| Formula | Space group | Theory | ΔEf [eV atom⁻¹] | lab value |
|---|---|---|---|---|
| Ca3Bi2O | Cmcm | DFT (r2SCAN) | -1.67 | - |
| W3NbNa2K2O12 | Pmm2, No. 25 | DFT (r2SCAN) | -2.42 | - |
| chalcopyrite BeSiAs2 | - | r²SCAN+rVV10 | -0.30 | - |
| SrPt6B4 | P-3m1 | DFT (r2SCAN) | -0.49 | - |
| Si(SeO3)2 | P21/c | r²SCAN+D4 | -1.50 | - |
| TiYSbO6 | P-31c, No. 163 | DFT (r2SCAN) | -2.84 | - |
| Fe3ErGe2 | P6/mmm, No. 191 | DFT (r2SCAN) | -0.31 | - |
| Y12Ni6In | Im-3 | r²SCAN+rVV10 | -0.34 | - |
| Ni2SbTe | P-6m2, No. 187 | DFT-LDA | -0.28 | - |
| AgSc4S2 | Cmcm, No. 63 | DFT (r2SCAN) | -1.30 | - |
| Al3Nb2 | Fdd2, No. 43 | DFT (r2SCAN) | -0.37 | - |
| NiTaCs2Se4 | C2/c, No. 15 | r²SCAN+rVV10 | -1.11 | - |
| AgInMo2O8 | C2/c | hybrid DFT (HSE06) | -1.67 | - |
| Bi2Ba2O5 | P2_1/c, No. 14 | hybrid DFT (HSE06) | -1.90 | - |
| Ru5V4Mg | P4/mmm, No. 123 | DFT (r2SCAN) | -0.34 | - |
| RhNi2Hf | P4/mmm, No. 123 | DFT (r2SCAN) | -0.61 | - |
| PdNd2O4 | I4/mmm, No. 139 | DFT (r2SCAN) | -2.77 | - |
| SnFeLaSrO6 | Pc, No. 7 | r²SCAN+U | -2.69 | - |
| SrPd2Al | Pmmn | DFT (r2SCAN) | -0.79 | - |
| Cu2GeO3 | Cc, No. 9 | DFT (r2SCAN) | -0.98 | - |
| geikielite (magnesium metatitanate) | R-3, No. 148 | r²SCAN+rVV10 | -3.29 | formation enthalpy -1572 kJ/mol (powder, 298 K, quoted from thermochemical tables) |
| Au5Hf | C2/m, No. 12 | DFT (r2SCAN) | -0.30 | - |
| GaSiTe | R-3m, No. 166 | DFT (r2SCAN) | -0.27 | - |
| Ti7Ta(CO3)16 | P-1 | DFT (r2SCAN) | -1.96 | - |